Simulation summary

With r2SCAN meta-GGA, we obtain for La4RhAg3 (Pmm2) a unit-cell edge length a of 4.076 Å, a unit cell dimension b of 4.895 Å, a c lattice constant of 11.06 Å, a ρ_calc of 7.387 g/cc, a mean NN distance of 2.957 Å and a maximum distance from La to its first-shell neighbors of 3.444 Å.

With r2SCAN meta-GGA, we obtain for In4GaN4As (I-4m2) a unit-cell edge length a of 3.603 Å, a c lattice constant of 25.82 Å, a ρ_calc of 6.539 g/cc and a mean NN distance of 2.173 Å.

Calculations on TiMoCN (R3m) with r2SCAN meta-GGA yield a unit-cell edge length a of 3.035 Å, a c lattice constant of 15.10 Å, a ρ_calc of 7.026 g/cc, a mean NN distance of 2.124 Å, a shortest C–neighbor distance in the first coordination shell of 2.110 Å and a maximum distance from C to its first-shell neighbors of 2.125 Å.

When Cs2NpBr6 (Fm-3m) is measured, a = 11.082 Å (diffraction). Calculations on Cs2NpBr6 (Fm-3m) with DFT (PBEsol) (remark: not the ground state) yield a unit-cell edge length a of 10.98 Å, a ρ_calc of 4.927 g/cc and a mean NN distance of 2.992 Å.

Calculations on BaSrTl2I6 (R3) (+1.5% uniaxial strain along [0001]) with r2SCAN meta-GGA yield a unit-cell edge length a of 8.700 Å, a c lattice constant of 23.09 Å, a ρ_calc of 4.592 g/cc, a mean NN distance of 3.357 Å, a shortest Tl–neighbor distance in the first coordination shell of 3.502 Å and a maximum distance from Tl to its first-shell neighbors of 3.556 Å.

With r2SCAN meta-GGA, we obtain for HfZrTi2O8 (Cm) (-0.8% biaxial strain in the (001) plane) a unit-cell edge length a of 10.77 Å, a unit cell dimension b of 3.895 Å, a c lattice constant of 7.761 Å, a ρ_calc of 5.358 g/cc, a mean NN distance of 1.956 Å and a shortest Zr–neighbor distance in the first coordination shell of 2.014 Å.

With r2SCAN+D3(BJ), we obtain for W3VS6Te2 (Imm2) a unit-cell edge length a of 3.232 Å, a unit cell dimension b of 25.93 Å, a c lattice constant of 5.612 Å, a ρ_calc of 7.415 g/cc and a mean NN distance of 2.433 Å.

With HSE06+D3, we obtain for CdSbO2F (P2_1/m) (+2% uniaxial strain along [010]) a unit-cell edge length a of 5.338 Å, a unit cell dimension b of 4.009 Å, a c lattice constant of 7.376 Å, a ρ_calc of 6.058 g/cc, a mean NN distance of 2.051 Å and a shortest O–neighbor distance in the first coordination shell of 1.958 Å.

As measured, unstrained AlP (zincblende, F-43m) has a density of 2.401 g/cm³. With r2SCAN meta-GGA, we obtain for NiAs-type AlP (-0.75% biaxial strain in the (11-20) plane) a unit-cell edge length a of 3.578 Å, a c lattice constant of 5.674 Å, a ρ_calc of 3.040 g/cc, a mean NN distance of 2.503 Å, a shortest P–neighbor distance in the first coordination shell of 2.503 Å and a maximum distance from P to its first-shell neighbors of 2.516 Å.

Calculations on MnRuBr6 (C2/m) with r2SCAN+rVV10 yield a unit-cell edge length a of 6.434 Å, a unit cell dimension b of 11.22 Å, a c lattice constant of 6.408 Å, a ρ_calc of 4.854 g/cc, a mean NN distance of 2.499 Å and an interaxial angle β in the conventional cell of 110.0 deg.

Calculations on HfRh4In2Si (P4/mmm) with r2SCAN meta-GGA yield a unit-cell edge length a of 4.277 Å, a c lattice constant of 6.838 Å, a ρ_calc of 11.25 g/cc, a mean NN distance of 2.697 Å, a shortest Hf–neighbor distance in the first coordination shell of 2.825 Å and a maximum distance from Hf to its first-shell neighbors of 3.025 Å.

Calculations on ZnN6 (C2) with HSE06 hybrid DFT yield a unit-cell edge length a of 11.17 Å, a unit cell dimension b of 5.748 Å, a c lattice constant of 7.230 Å, a ρ_calc of 2.379 g/cc, a mean NN distance of 1.281 Å and an interaxial angle β in the conventional cell of 116.0 deg.

When BiNbO4 (phase not stated) is measured, the density is 7.297 g/cm³ (from XRD lattice parameters). With r2SCAN meta-GGA, we obtain for BiNbO4 (Cmc21) a unit-cell edge length a of 3.916 Å, a unit cell dimension b of 15.09 Å, a c lattice constant of 5.636 Å, a ρ_calc of 7.297 g/cc, a mean NN distance of 2.013 Å and a shortest Nb–neighbor distance in the first coordination shell of 1.852 Å.

Calculations on Hf4ZrTiN4O6 (Cm) (at 2 GPa) with r2SCAN meta-GGA yield a unit-cell edge length a of 10.34 Å, a unit cell dimension b of 3.975 Å, a c lattice constant of 10.43 Å, a ρ_calc of 7.788 g/cc, a mean NN distance of 2.046 Å and a shortest N–neighbor distance in the first coordination shell of 2.022 Å.

As measured, unstrained C4H8I4Sn (P-421c) has a = 9.402, c = 7.405 Å (298 K, diffraction). Calculations on C4H8I4Sn (P-42_1c) (+1.5% biaxial strain in the (110) plane) with HSE06+D3 yield a unit-cell edge length a of 9.545 Å, a c lattice constant of 7.503 Å, a ρ_calc of 3.316 g/cc, a mean NN distance of 1.397 Å, a shortest H–neighbor distance in the first coordination shell of 1.087 Å and a maximum distance from H to its first-shell neighbors of 1.089 Å.

Calculations on TiNbSi2As2 (P4mm) with r2SCAN meta-GGA yield a unit-cell edge length a of 3.483 Å, a c lattice constant of 7.881 Å, a ρ_calc of 6.025 g/cc and a mean NN distance of 2.598 Å.

Calculations on ZrCoGe (Pnma) (+2% uniaxial strain along [010]) with r2SCAN meta-GGA yield a unit-cell edge length a of 6.516 Å, a unit cell dimension b of 4.002 Å, a c lattice constant of 7.113 Å, a ρ_calc of 7.976 g/cc, a mean NN distance of 2.509 Å and a shortest Zr–neighbor distance in the first coordination shell of 2.743 Å.

Calculations on CuBSSe (Cc) (at 16 GPa) with HSE06 hybrid DFT yield a unit-cell edge length a of 7.063 Å, a unit cell dimension b of 7.058 Å, a c lattice constant of 5.590 Å, a ρ_calc of 5.587 g/cc, a mean NN distance of 1.984 Å and a shortest Se–neighbor distance in the first coordination shell of 2.005 Å.

Calculations on TaMoSi2C4 (P3m1) (at 2 GPa) with r2SCAN meta-GGA yield a unit-cell edge length a of 3.139 Å, a c lattice constant of 11.01 Å, a ρ_calc of 6.738 g/cc, a mean NN distance of 1.946 Å, a shortest Mo–neighbor distance in the first coordination shell of 2.015 Å and a maximum distance from Mo to its first-shell neighbors of 2.122 Å.

With r2SCAN meta-GGA, we obtain for HgIn4P4S (R3m) a unit-cell edge length a of 4.176 Å, a c lattice constant of 51.28 Å, a ρ_calc of 5.248 g/cc and a mean NN distance of 2.523 Å.

With r2SCAN meta-GGA, we obtain for Cu2ZnSi2 (C2/m) (+1% biaxial strain in the (001) plane) a unit-cell edge length a of 5.198 Å, a unit cell dimension b of 6.460 Å, a c lattice constant of 4.537 Å, a ρ_calc of 5.605 g/cc, a mean NN distance of 2.405 Å and a shortest Cu–neighbor distance in the first coordination shell of 2.377 Å.

With r2SCAN+D3(BJ), we obtain for WMoSSe3 (Pm) a unit-cell edge length a of 5.657 Å, a unit cell dimension b of 3.268 Å, a c lattice constant of 12.90 Å, a ρ_calc of 7.644 g/cc, a mean NN distance of 2.465 Å and an interaxial angle β in the conventional cell of 90.03 deg.

Calculations on CoNiV2Sb4 (P-3m1) (+1.5% biaxial strain in the (0001) plane) with r2SCAN meta-GGA yield a unit-cell edge length a of 3.810 Å, a c lattice constant of 11.76 Å, a ρ_calc of 7.940 g/cc, a mean NN distance of 2.600 Å, a shortest Ni–neighbor distance in the first coordination shell of 2.582 Å and a maximum distance from Ni to its first-shell neighbors of 2.582 Å.

With r2SCAN meta-GGA, we obtain for In3Ga4PAs6 (Cm) a unit-cell edge length a of 17.98 Å, a unit cell dimension b of 4.113 Å, a c lattice constant of 10.08 Å, a ρ_calc of 5.308 g/cc, a mean NN distance of 2.469 Å and an interaxial angle β in the conventional cell of 112.1 deg.